Q: What does DFT (LDA) give for a freestanding sheet of tin disulfide (on the lattice of WS2)?
A: The work function Φ is 5.51 eV.

Task: estimate the PW91 result for ordered In$_{0.5}$Ga$_{0.5}$N (R3m, rhombohedral) (+1% uniaxial strain along [0001], other dimensions held).
Answer: calculated minimum vertical band gap 0.260 eV
When In0.5Ga0.5N (alloy, wurtzite, P63mc) is measured, the band gap is 1.75 eV (film, 295 K, optical absorption).

Q: What does PW91 give for BiIn$_{2}$Pt$_{8}$ (P4/mmm, tetragonal)?
A: The calculated energy band gap is 0.00 eV.

Q: What does DFT-PBEsol give for anti-CdCl2-type cesium oxide (+1% biaxial strain in the (0001) plane)?
A: The atomic volume is 34.3 Å3/atom.
Experiment gives unstrained Cs2O (R-3m) a volume of 33.10 Å³/atom (diffraction).

Q: What does PET-OMat-S (machine-learned potential) give for CoFe (Cmmm, orthorhombic) (+3% uniaxial strain along [100])?
A: The energy relative to the unstrained structure is 3.824 meV/atom and the uniaxial stress (tension positive) is 3.549 GPa.

Task: estimate the DFT (r2SCAN) result for Hg2AuBi (F-43m) (at 6 GPa).
Answer: atomic volume 22.3 Å3/atom

Task: estimate the DFT-PBE result for rock salt thallium bromide (Fm$\bar{3}$m, cubic).
Answer: mean high-frequency relative permittivity 4.595
Measurements on TlBr (Pm-3m) find an electronic permittivity of 5.4 (table mostly at 300 K).

Task: estimate the rSCAN result for MoN$_{6}$W$_{5}$ (Imm2, orthorhombic).
Answer: N(E) within ~0.4 eV of E$_{F}$ 0.388 states/eV per atom

Task: estimate the DFT-PBEsol result for ordered Sn$_{0.2}$Si$_{0.8}$C (R3m, rhombohedral) (+3.6% biaxial strain in the (11-20) plane, other dimensions held).
Answer: calculated energy band gap 0.54 eV

Task: estimate the PET-MAD-S 1.6+D3(BJ) (machine-learned potential) result for BrPZn$_{2}$ (R3m, rhombohedral).
Answer: B$_{0}$ 40 GPa

Q: What does MACE-MPA-0 (machine-learned potential) give for GeO$_{8}$TaZr$_{2}$ (P$\bar{4}$m2, tetragonal)?
A: The ΔH$_{f}$ is -2.81 eV per atom.

Task: estimate the DFT (LDA) result for Ga$_{2}$Ge$_{2}$Te$_{5}$ (P$\bar{3}$m1, trigonal) (on the lattice of Ge2Sb2Te5).
Answer: lowest optical phonon frequency at Γ (imaginary shown as negative) -76.76 1/cm